Simulation summary

With DFT-PBEsol, we obtain for MgPb2TeO6 in Fm-3m, #225 ((001) in-plane biaxial strain of -0.75%) a volume of 12.6 Å³ per atom. As measured, unstrained MgPb2TeO6 (Fm-3m) has a volume of 12.79 Å³/atom (diffraction).
With CHGNet 0.3.0 (machine-learned potential), we obtain for CO2 in P3121, #152 a volume of 7.4 Å³ per atom. In the lab, CO2 (Pa-3) shows a volume of 14.82 Å³/atom (150 K, diffraction).
With PET-OMat-S (machine-learned potential), we obtain for SnCSi2O8 in P3m1, #156 (under 4.5 GPa pressure) a volume of 17.2 Å³ per atom.
Calculations on ZrNiSi2 in Pmn21 with AM05 yield a volume of 14.0 Å³ per atom.
With SevenNet-l3i5 (machine-learned potential), we obtain for Pd3Co2NiSi3 in Pm, #6 a volume of 12.9 Å³ per atom.
With DFT-PBEsol, we obtain for LiBiV2O7 in C2, #5 (ε_[001] = +0.8%, uniaxial) a volume of 13.7 Å³ per atom.
With DFT-r2SCAN, we obtain for CoNi2 in P-3m1 a volume of 10.6 Å³ per atom.
With PET-OMAD-S (machine-learned potential), we obtain for Pt2TaSi in Pmc21 (+1.5% uniaxial strain along [001]) a volume of 15.5 Å³ per atom.
Calculations on eta-Fe5Si3 with CHGNet 0.3.0 (machine-learned potential) yield a volume of 11.1 Å³ per atom. Experimentally, Fe5Si3 (P63/mcm) has a volume of 11.58 Å³/atom (diffraction).
Calculations on fluorite-type PtGa2 in Fm-3m, #225 with PET-OMat-S (machine-learned potential) yield a volume of 18.2 Å³ per atom. Experiment gives PtGa2 (Fm-3m) a volume of 17.21 Å³/atom (diffraction).
Calculations on HfTi3O8 in Immm, #71 with DFT-r2SCAN yield a volume of 10.9 Å³ per atom.
With MACE-MPA-0+D3(BJ) (machine-learned potential), we obtain for TeBr2 in P42/mnm a volume of 41.0 Å³ per atom.
Calculations on In8P3As5 in Amm2, #38 with DFT-r2SCAN yield a volume of 27.4 Å³ per atom.
Calculations on Li3LaBi2 in P-3m1, #164 ((0001) in-plane biaxial strain of +1%) with r2SCAN+D3(BJ)-ATM yield a volume of 24.4 Å³ per atom. In the lab, unstrained Li3LaBi2 (P-3m1) shows a volume of 24.06 Å³/atom (200 K, diffraction).
Calculations on Si6GeC5 in P31m (-2% biaxial strain in the (0001) plane) with DFT-PBE yield a volume of 11.6 Å³ per atom.
Calculations on IrRu2Ni in P-6m2, #187 with DFT-PBE yield a volume of 13.4 Å³ per atom.
Calculations on TiPt in R-3m, #166 with EAM (force field) yield a volume of 16.0 Å³ per atom. Experiment gives TiPt (Pm-3m) a volume of 16.26 Å³/atom (diffraction).
With rev-vdW-DF2, we obtain for SnHg3S4 in P4/mmm, #123 a volume of 21.8 Å³ per atom.
With DFT-PBE, we obtain for Ga4C in R-3m, #166 a volume of 19.8 Å³ per atom.
Calculations on Co6TiSiGe5 in P6mm, #183 (under 5 GPa pressure) with DFT-PBEsol yield a volume of 12.1 Å³ per atom.
Calculations on 8H-ZnS in P63mc (-1.5% biaxial strain in the (10-10) plane) with DFT-PBE yield a volume of 19.8 Å³ per atom. Experimentally, unstrained ZnS (8-layer polytype, P63mc) has a volume of 19.71 Å³/atom (diffraction).
Calculations on HfW2TiO8 in Pm (-2% uniaxial strain along [010]) with DFT-PBEsol yield a volume of 11.2 Å³ per atom.
With SevenNet-l3i5 (machine-learned potential), we obtain for trirutile Li2TiF6 (ε_[100] = -1%, uniaxial) a volume of 11.2 Å³ per atom. Measurements on unstrained Li2TiF6 (P42/mnm) find a volume of 10.64 Å³/atom (diffraction).
With DFT-PBE, we obtain for Hf2CN in Pmmn (-1.6% biaxial strain in the (100) plane) a volume of 11.9 Å³ per atom.